GGA-PBEsol gives HfNbC2 (space group P4/mmm) a volume of 12 Å³ per atom.

GGA-PBEsol predicts that Au2CuInSn4 (space group P2/m) (+0.75% uniaxial strain along [100]) has a volume of 23 Å³ per atom.

GGA-PBEsol gives cubic BaZrO₃ (space group Pm3̄m) (uniaxial strain ε = -1% along [111]) a volume of 15 Å³ per atom. Measurements on unstrained BaZrO3 (Pm-3m) find a volume of 14.73 Å³/atom (diffraction).

r²SCAN gives Cd₂SeTe (space group P3m1) ((0001) biaxial strain, ε = +1.5%) a volume of 33 Å³ per atom.

GGA-PBEsol gives Ge2STe (space group Cm) (at 2 GPa) a volume of 22 Å³ per atom.

MACE-MPA-0 (machine-learned potential) gives AsS (space group Fm-3m) a volume of 19 Å³ per atom. In the lab, AsS (P21/c) shows a volume of 25.13 Å³/atom (293 K, diffraction).

optB88-vdW gives hcp Au a volume of 18 Å³ per atom. Experimentally, it has a volume of 17.77 Å³/atom (diffraction).

GGA-PBEsol predicts that ZrSnTe₄ (space group I4̄) has a volume of 36 Å³ per atom.

AM05 gives CrN (space group P6̄m2) ((112̄0) biaxial strain, ε = +1.2%) a volume of 8 Å³ per atom. As measured, unstrained CrN (Fm-3m) has a volume of 8.92 Å³/atom (diffraction).

PET-OMat-S (machine-learned potential) predicts that C11b NbSi₂ has a volume of 15 Å³ per atom. In experiments on NbSi2 (P6222), the volume is 14.60 Å³/atom (diffraction).

GGA-PBE gives WMoB₄ (space group P6̄m2) a volume of 9 Å³ per atom.

GGA-PBEsol predicts that Li₂MnCoP₂ (space group P4̄m2) ((001) biaxial strain, ε = -1%) has a volume of 13 Å³ per atom.

GGA-PBEsol gives Ga₂AlBSb₄ (space group Cm) a volume of 26 Å³ per atom.

PET-OMat-S+D3(BJ) (machine-learned potential) predicts that CdMnZnS3 (space group Imm2) has a volume of 22 Å³ per atom.

GGA-PBEsol predicts that Cs₂CdSnBr₅Cl (space group Amm2) (at 2 gigapascals) has a volume of 33 Å³ per atom.

GGA-PBEsol predicts that SnGeSeTe (space group P4/mmm) has a volume of 27 Å³ per atom.

GGA-PBE predicts that GeBiSbS4 (space group I-4m2) has a volume of 24 Å³ per atom.

EAM (force field) gives Ni3CuAl4 (space group R-3m) (+1% biaxial strain in the (0001) plane) a volume of 14 Å³ per atom.

MACE-MPA-0 (machine-learned potential) predicts that Ge5SnSiC5 (space group Pm) (+1% uniaxial strain along [010]) has a volume of 15 Å³ per atom.

MACE-MPA-0 (machine-learned potential) gives V4HfCN4 (space group R3m) a volume of 9 Å³ per atom.

GGA-PBE predicts that GaAl₂ (space group I4/mmm) has a volume of 17 Å³ per atom.

CHGNet 0.3.0 (machine-learned potential) gives PbZrO₃ (space group P4mm) ((100) biaxial strain, ε = +0.75%) a volume of 15 Å³ per atom. Experiment gives unstrained PbZrO3 (Pbam) a volume of 14.27 Å³/atom (100 K, diffraction).

PBE+D3(BJ) gives AgO4I (space group I-42m) (+1% biaxial strain in the (001) plane) a volume of 16 Å³ per atom. Experiment gives unstrained AgO4I (I41/a) a volume of 14.51 Å³/atom (diffraction).

GFN1-xTB (tight binding) gives GaAl2As3 (space group I-4m2) a volume of 22 Å³ per atom.